crystal & symmetry & theory & volume per atom [A^3/atom] & expt. \\
\hline
Sr$_{2}$MgGe$_{2}$O$_{7}$ & P$\bar{4}$2$_{1}$m & r²SCAN+rVV10 & 14.7 & - \\
Ca$_{3}$TeO$_{6}$ (tricalcium tellurate) & P2$_{1}$/c & r2SCAN & 13.0 & - \\
Sc-Ir-Ga compound Sc$_{2}$IrGa$_{8}$ & P4/mmm & r²SCAN+rVV10 & 16.8 & - \\
Ti$_{3}$GeN & Cmcm & r2SCAN & 13.4 & - \\
ScSbTe & Pnma & HSEsol & 24.4 & - \\
hafnium tin oxide (Hf$_{3}$SnO$_{8}$) & P$\bar{1}$ & r2SCAN & 11.6 & - \\
GdCu$_{6}$O$_{8}$Cl & Fm$\bar{3}$m & r2SCAN & 12.2 & - \\
MnSb$_{2}$O$_{6}$ (manganese(II) antimonate) & P$\bar{3}$1m & r2SCAN & 12.2 & volume = 12.16 Å³/atom (298 K, diffraction) \\
Ti-Cu compound Ti$_{3}$Cu$_{2}$ & I4/mmm & r2SCAN & 14.7 & - \\
Ag2ZnSnTe4 & I-4 & r2SCAN & 32.2 & - \\
Pb2SeI2 & R-3m & HSE06+D3 & 34.9 & - \\
MnSn2O6 & Pbcn & r2SCAN & 10.9 & - \\
vanadium aluminum carbide (V$_{5}$Al$_{2}$C$_{3}$) & R$\bar{3}$m & r2SCAN & 11.2 & - \\
CaFeO2 & R-3m & r²SCAN+U & 11.7 & CaFeO2 (P4/mmm): volume = 12.69 Å³/atom (diffraction) \\
stannite-type Cu$_{2}$CdSiTe$_{4}$ & - & r²SCAN+rVV10 & 27.6 & - \\
TiTa4B6 & Cmmm & r2SCAN & 10.5 & - \\
orthorhombic palladium diselenide & - & r²SCAN+rVV10 & 21.9 & volume = 21.20 Å³/atom (diffraction) \\
Rb-Ag-Zn compound Rb$_{2}$Ag$_{2}$Zn & Immm & r2SCAN & 31.3 & - \\
La$_{3}$As$_{2}$Te & C2/m & r2SCAN & 31.2 & - \\
magnesium molybdenum sulfide (MgMo$_{3}$S$_{4}$) & P$\bar{1}$ & r2SCAN & 17.7 & - \\
calcium copper oxide (CaCu$_{2}$O$_{3}$) & Pmmn & r²SCAN+U & 12.1 & - \\
lanthanum rhodium palladium germanide (LaRhPdGe$_{2}$) & P4/nmm & r2SCAN & 19.1 & - \\
Sr$_{3}$Al$_{2}$O$_{6}$ (tristrontium aluminate) & R$\bar{3}$c & r2SCAN & 15.3 & - \\
magnesium indium fluoride (MgInF$_{5}$) & C2/c & r2SCAN & 14.3 & - \\